Computed values

Q: What does GGA-PBEsol give for HgCd3S3Se (R3m, #160) (remark: without LO-TO splitting)?
A: The highest phonon wavenumber at q = 0 (without LO–TO splitting) is 289 cm⁻¹.

Q: What does GGA-PBEsol give for Sc2B3N5 (Imm2, #44) (remark: without LO-TO splitting)?
A: The highest phonon wavenumber at q = 0 (without LO–TO splitting) is 1099 cm⁻¹.

Q: What does GGA-PBEsol give for AgAuSn4 (P4/mmm, #123) (remark: without LO-TO splitting)?
A: The highest phonon wavenumber at q = 0 (without LO–TO splitting) is 139 cm⁻¹.

Task: estimate the GGA-PBEsol result for beryllium telluride (BeTe) (P4_2/mnm, #136) (uniaxial [110] strain of +1%) (remark: without LO-TO splitting).
Answer: highest phonon wavenumber at q = 0 (without LO–TO splitting) 509 cm⁻¹
When BeTe (F-43m) is measured, the highest zone-centre phonon is 461 cm⁻¹ (film, Raman scattering).